Computed values

1. Hf4AuSnN2 (#187): PET-OMat-S (machine-learned potential) average volume per atom 16 Å³ per atom
2. AgCu2SbTe4 (#121), (110) biaxial strain, ε = +1.5%: MACE-MPA-0 (machine-learned potential) average volume per atom 31 Å³ per atom
3. CaYZn2 (#225): r2SCAN+SOC average volume per atom 23 Å³ per atom
4. MgAgAl4 (#12), (001) biaxial strain, ε = +0.8%: PBEsol average volume per atom 17 Å³ per atom
5. Mn2FeSi (#123): vdW-DF-cx average volume per atom 11 Å³ per atom
6. Zn3SnS4 (#123): LDA average volume per atom 17 Å³ per atom
7. ZrSn3S7Se (#156): HSE06+D3(BJ) average volume per atom 22 Å³ per atom
8. Na2InGaH4 (#38), +1.6% uniaxial deformation along [001]: PET-OMat-S (machine-learned potential) average volume per atom 17 Å³ per atom
9. TaTiMo3 (I4mm): EAM (force field) average volume per atom 16 Å³ per atom
10. ZnCd4S2Se3 (#160), (0001) biaxial strain, ε = -2%: PBEsol average volume per atom 25 Å³ per atom
11. Ti2N2O (#69): r2SCAN+D3(BJ)-ATM average volume per atom 14 Å³ per atom
12. MgHfPd2 (#225), (111) biaxial strain, ε = +1%: HSE06 average volume per atom 17 Å³ per atom
13. hexagonal diamond Si (#194), (10-10) biaxial strain, ε = -3%: GFN1-xTB (tight binding) average volume per atom 21 Å³ per atom [measured: unstrained Si (Fd-3m): volume 20.02 Å³/atom (298 K, diffraction)]
14. MgV2Rh3 (#123): HISS average volume per atom 14 Å³ per atom
15. Ti3InN (Pm-3m), -1% biaxial strain in the (001) plane: rVV10 average volume per atom 15 Å³ per atom
16. LuCoF6 (#148): PET-OMat-S (machine-learned potential) average volume per atom 16 Å³ per atom
17. ZrSiO4 (#141), (110) biaxial strain, ε = +4.5%: PBEsol average volume per atom 11 Å³ per atom [measured: unstrained ZrSiO4 (I41/amd): volume 10.99 Å³/atom (diffraction)]
18. Sb2Al3N5 (#119), under 3 GPa pressure: HSE06 average volume per atom 13 Å³ per atom
19. CdAl4P4Te (#160), +2% uniaxial deformation along [11-20]: SevenNet-0 (machine-learned potential) average volume per atom 23 Å³ per atom
20. CoPd7 (#225): PBEsol average volume per atom 14 Å³ per atom
21. CaZnCl4 (#88): SOGGA average volume per atom 22 Å³ per atom
22. AgCd2InSe4 (#121): PET-OMAD-S (machine-learned potential) average volume per atom 28 Å³ per atom
23. ordered InAs0.25Sb0.75 (#25): r2SCAN+D4 average volume per atom 33 Å³ per atom
24. Mg2GeSe4 (#227), under 1.5 GPa pressure: r2SCAN+D3(BJ)-ATM average volume per atom 22 Å³ per atom
25. ordered In0.5Ga0.5N (#8): PBEsol average volume per atom 13 Å³ per atom
26. Mn2GaBi3 (P-4m2): r²SCAN average volume per atom 24 Å³ per atom
27. Sr2Ge4Sb3As (#8): PBEsol average volume per atom 26 Å³ per atom
28. GaAuO3 (#65): PBEsol average volume per atom 11 Å³ per atom
29. SiP (#12): vdW-DF3-opt2 average volume per atom 20 Å³ per atom [measured: SiP (Cmc21): volume 20.64 Å³/atom (293 K, diffraction)]
30. Li3ScAs2 (#164): r²SCAN average volume per atom 16 Å³ per atom
31. ordered Mg0.5Hg0.5Te (#122): PET-OMat-S (machine-learned potential) average volume per atom 36 Å³ per atom
32. L12 MnNi3 (#221): PET-OMat-S (machine-learned potential) average volume per atom 11 Å³ per atom [measured: volume 11.60 Å³/atom (diffraction)]